At the rSCAN level, a substitutional Si impurity at the Ge site in vanadium germanide (VGe3) [Pm-3n] (dopant: Si, 16.7%) shows a D(E) averaged from about 0.4 eV below to about 0.4 eV above EF of 0.485 states/eV per atom, an electron spin polarization in an energy window around EF of -15.19 %, a cell spin magnetic moment of 3.696 Bohr magnetons and a highest spin moment of any atom of 1.756 Bohr magnetons.
In the lab, TiO2 (P42/mnm) shows an ionisation energy of 7.36 eV (single crystal, (001) face, photoelectron spectroscopy). According to DFT (PBE), the (001) surface of TiO2-II [Pbcn] (12.2 Å film) has an ionization potential of 6.87 eV.